{"compound": "MgZn₆S₆Se", "space_group": "R3m, #160", "method": "PBEsol+D3", "remark": "doubtful: it includes the strain energy of another functional's geometry", "ΔE_f [eV atom⁻¹]": -0.96}
{"compound": "NaLaIn₂Cl₆", "space_group": "R3, #146", "method": "HSE06", "computed band gap [eV]": 4.71}
{"compound": "Ti2Ag2ZnF14", "space_group": "C2/m", "system": "on the lattice of Zr2Ag2ZnF14", "method": "HSE06", "average nearest-neighbor distance [Å]": 1.960, "average Ti-site bond length (7 nearest neighbors) [Å]": 1.963}
{"compound": "germyl chloride", "space_group": "Cmc2₁, #36", "system": "(001) in-plane biaxial strain of +2%", "method": "HSE06+D3", "cell parameter a [Å]": 7.377, "lattice parameter b [Å]": 5.708, "c [Å]": 8.293, "density ρ [g/cm³]": 2.114, "average nearest-neighbor distance [Å]": 1.652, "shortest H nearest-neighbour distance [Å]": 1.515}
{"compound": "rhombohedral Al4C3", "space_group": "R-3m", "method": "r2SCAN+rVV10", "mean atomic volume [Å^3/atom]": 11.4, "experiment": "volume = 11.42 Å³/atom (diffraction)"}
{"compound": "Co₃Ni₂Si₅", "space_group": "P4/mmm, #123", "method": "r2SCAN", "mean atomic volume [Å^3/atom]": 10.7}
{"compound": "MnFe₃Pd", "space_group": "I4mm, #107", "method": "TASK", "net magnetic moment μ [μB/atom]": 2.53}
{"compound": "YMnCuAs₂", "space_group": "I4̄m2, #119", "method": "SevenNet-0 (machine-learned potential)", "remark": "not the ground state", "elastic stiffness coefficient c11 [GPa]": 88.25, "elastic stiffness coefficient c12 [GPa]": 65.19, "elastic stiffness coefficient c13 [GPa]": 46.58, "elastic stiffness coefficient c33 [GPa]": 73.38, "elastic stiffness coefficient c44 [GPa]": -18.92}
{"compound": "Pd₈Ga₆SnGe", "space_group": "R3, #146", "system": "(0001) in-plane biaxial strain of -0.5%", "method": "BEEF-vdW", "mean atomic volume [Å^3/atom]": 16.1}
{"compound": "TaBAsO", "space_group": "P4/nmm", "method": "PBEsol", "density of states N(E) averaged over approximately E_F ± 0.2 eV [states/eV per atom]": 0.465}
{"compound": "NbAg₂", "space_group": "Immm, #71", "method": "MACE-MPA-0 (machine-learned potential)", "VRH shear modulus G [GPa]": 46.88, "VRH-averaged elastic modulus E [GPa]": 125.4, "ν_VRH": 0.338, "polycrystalline longitudinal sound velocity [km s⁻¹]": 4.434, "shear sound speed (polycrystalline) [km s⁻¹]": 2.196, "Debye temperature from elastic wave velocities [K]": 282.2}
{"compound": "ClI", "space_group": "P2₁/c, #14", "method": "vdW-DF2", "density of states N(E) averaged over approximately E_F ± 0.2 eV [states/eV per atom]": 0.550}